Calculated properties

Calculations on MgB2F8 (No. 164) with r2SCAN+rVV10 yield a volume per atom of 11 A^3/atom.

With r²SCAN, we obtain for Au2Cu6Pd4Y (No. 8) a volume per atom of 15 A^3/atom.

Calculations on VAlO3 (No. 161) with HSE06 yield a volume per atom of 9 A^3/atom.

Experiment gives KFeO2 (Pbca) a volume of 15.55 Å³/atom (diffraction). With PBEsol, we obtain for KFeO2 (P213) a volume per atom of 16 A^3/atom.